Computed values

* ZrTi4S10 in P-3m1, neutral S-on-Ti antisite (site 2 of 2), 45-atom cell: r2SCAN+D3(BJ)-ATM calculated width of the largest electronic gap close to EF 0.350 eV, calculated energy gap between occupied and unoccupied states 0.350 eV
* RbPt2S3 in R-3m, Ag_Pt (6-fold site), 1 out of 8: HSE06 calculated width of the largest electronic gap close to EF 0.425 eV
* Ti2Ni2AlBi in I-42d, Ta substituting for Ti, 1 in 8: HSE06 calculated width of the largest electronic gap close to EF 0.629 eV, calculated energy gap between occupied and unoccupied states 0.000 eV
* GaAlO3 in Cm, N substituting for O (site 1 of 9), 1 in 27: HSE06 calculated width of the largest electronic gap close to EF 3.380 eV, calculated energy gap between occupied and unoccupied states 3.380 eV, net spin magnetisation per cell 1 μ_B, largest atomic spin magnetic moment 0.654 μ_B [measured: GaAlO3 (alloy, R-3c): band gap = 6.45 eV (film, XPS energy-loss onset)]
* CsRbAuP in P21/m, neutral P vacancy, 32-atom cell: HSE06 (remark: doubtful: the moment doesn't fit the electron count, so bands are partly filled on this k-mesh) calculated width of the largest electronic gap close to EF 1.017 eV, calculated energy gap between occupied and unoccupied states 0.000 eV, net spin magnetisation per cell 0.750 μ_B, largest atomic spin magnetic moment 0.033 μ_B
* Ruddlesden–Popper K2SrTa2O7, V_O^{0} (site 3 of 3), 24 atoms per supercell: HSE06 calculated width of the largest electronic gap close to EF 2.723 eV, calculated energy gap between occupied and unoccupied states 0.062 eV, net spin magnetisation per cell 0.000 μ_B, largest atomic spin magnetic moment 0.001 μ_B [measured: undoped K2SrTa2O7 (I4/mmm): band gap = 3.8 eV (powder, diffuse reflectance)]
* CuIn2AsS2 in I-4m2, Se_S, 1 out of 10: PBEsol0 (remark: doubtful) calculated width of the largest electronic gap close to EF 1.270 eV, calculated energy gap between occupied and unoccupied states 1.270 eV
* Sr4PBiO in I4mm, Sb_Bi, 1 out of 5: B1WC calculated width of the largest electronic gap close to EF 1.799 eV, calculated energy gap between occupied and unoccupied states 1.799 eV
* ordered Hf0.5Zr0.5O2 in I41md: DD-r2SCANH calculated width of the largest electronic gap close to EF 6.662 eV, calculated energy gap between occupied and unoccupied states 6.662 eV
* Sr2H3NO6 in P-62m, K substituting for Sr, 1 in 4: PBEsol calculated width of the largest electronic gap close to EF 2.868 eV, calculated energy gap between occupied and unoccupied states 0.000 eV
* Na4AuCoO5 in Cmcm: HSE06 calculated width of the largest electronic gap close to EF 3.695 eV, calculated energy gap between occupied and unoccupied states 3.695 eV, largest atomic spin magnetic moment 2.941 μ_B
* AcYTl2Se4 in P2/m, In_Tl (site 1 of 2), 1 out of 8: DD-RSH-CAM calculated width of the largest electronic gap close to EF 2.006 eV, calculated energy gap between occupied and unoccupied states 2.006 eV
* InGaSeTe in P3m1, neutral Se vacancy (site 2 of 3), 36-atom cell: HSE06+D3(BJ) calculated width of the largest electronic gap close to EF 0.907 eV, calculated energy gap between occupied and unoccupied states 0.907 eV
* stannite-type Cu2CdSiTe4, Ag_Cd, 1 out of 4: TM calculated width of the largest electronic gap close to EF 0.592 eV, calculated energy gap between occupied and unoccupied states 0.000 eV
* Cd2Hg8S5Se5 in P1, Cl_Se (site 2 of 5), 1 out of 10: HSE06 calculated width of the largest electronic gap close to EF 0.288 eV, calculated energy gap between occupied and unoccupied states 0.000 eV
* ZnBi2MnO6 in R3: TPSSh calculated width of the largest electronic gap close to EF 1.961 eV, calculated energy gap between occupied and unoccupied states 1.961 eV, largest atomic spin magnetic moment 2.768 μ_B
* ordered Sn0.5Si2.5N4 in Pm, V_N^{0} (site 4 of 8), 28 atoms per supercell: DD-r2SCANH calculated width of the largest electronic gap close to EF 1.588 eV, calculated energy gap between occupied and unoccupied states 1.478 eV, net spin magnetisation per cell 0.996 μ_B, largest atomic spin magnetic moment 0.217 μ_B
* InWO4F in C2/m, V_O^{0} (site 1 of 3), 42 atoms per supercell: r2SCAN+D3(BJ)-ATM calculated width of the largest electronic gap close to EF 3.411 eV, calculated energy gap between occupied and unoccupied states 3.411 eV
* FrRb2Ag3As2 in R-3m: RS-DDH calculated width of the largest electronic gap close to EF 2.023 eV, calculated energy gap between occupied and unoccupied states 2.023 eV
* LiNbO2 in P63/mmc, Ce_Nb, 1 out of 8: DSH (remark: doubtful: the moment doesn't fit the electron count, so bands are partly filled on this k-mesh) calculated width of the largest electronic gap close to EF 1.459 eV, calculated energy gap between occupied and unoccupied states 0.000 eV, net spin magnetisation per cell 0.778 μ_B, largest atomic spin magnetic moment 0.165 μ_B
* Bi2S3O12 in C2/c: PBEsol+D3(BJ) calculated width of the largest electronic gap close to EF 4.370 eV, calculated energy gap between occupied and unoccupied states 4.370 eV
* Li2MgBr4 in Cmmm, Zn substituting for Mg, 1 in 8: PBEsol calculated width of the largest electronic gap close to EF 4.003 eV, calculated energy gap between occupied and unoccupied states 4.003 eV
* Li2LaBiSe4 in P2/m, Cl_Se (next to 2 Bi, 1 La and 3 Li), 1 out of 16: r2SCAN calculated width of the largest electronic gap close to EF 1.349 eV, calculated energy gap between occupied and unoccupied states 0.000 eV
* Ag2CO3 in P21/m, Zn_Ag, 1 out of 12: HSE06 calculated width of the largest electronic gap close to EF 1.530 eV, calculated energy gap between occupied and unoccupied states 0.000 eV [measured: undoped Ag2CO3 (monoclinic, P21/m): band gap = 2.5 eV]
* Ga2Al5PAs6 in Cm, P_Ga^{0} (next to 3 As and 1 P), 28 atoms per supercell: HSE06 calculated width of the largest electronic gap close to EF 0.567 eV, calculated energy gap between occupied and unoccupied states 0.400 eV
* InGa3Al2N6 in C222, H_i^{0}, 24 atoms per supercell: PBEsol+D3 calculated width of the largest electronic gap close to EF 1.745 eV, calculated energy gap between occupied and unoccupied states 0.000 eV
* Ba2Sr2Sb2O in I4/mmm, Bi_Sb, 1 out of 10: HSE06 calculated width of the largest electronic gap close to EF 1.126 eV, calculated energy gap between occupied and unoccupied states 1.126 eV
* chalcopyrite CuAlS2 in I-42d, Se_Cu, 1 out of 8: HSE06 calculated width of the largest electronic gap close to EF 2.498 eV, calculated energy gap between occupied and unoccupied states 0.000 eV [measured: undoped CuAlS2 (chalcopyrite, I-42d): band gap = 3.5 eV (direct)]
* zincblende MgSe, Rh_Mg, with 3.7% rhodium: DD-RSH-CAM calculated width of the largest electronic gap close to EF 3.702 eV, calculated energy gap between occupied and unoccupied states 3.702 eV, net spin magnetisation per cell 3 μ_B, largest atomic spin magnetic moment 2.142 μ_B [measured: undoped MgSe (zinc blende, F-43m): band gap = 4.05 eV (300 K)]
* Cu3AsS4 in Pmn21: r2SCAN calculated width of the largest electronic gap close to EF 1.000 eV, calculated energy gap between occupied and unoccupied states 0.155 eV [measured: band gap = 1.24 eV]
* CuPN2 in I-42d: HSE06 calculated width of the largest electronic gap close to EF 3.295 eV, calculated energy gap between occupied and unoccupied states 3.295 eV
* CaRhF6 in R-3: HSE06 (remark: doubtful: it relaxed to a cell whose proportions differ from the given one's by over 8%) calculated width of the largest electronic gap close to EF 2.246 eV, calculated energy gap between occupied and unoccupied states 2.246 eV, largest atomic spin magnetic moment 0.687 μ_B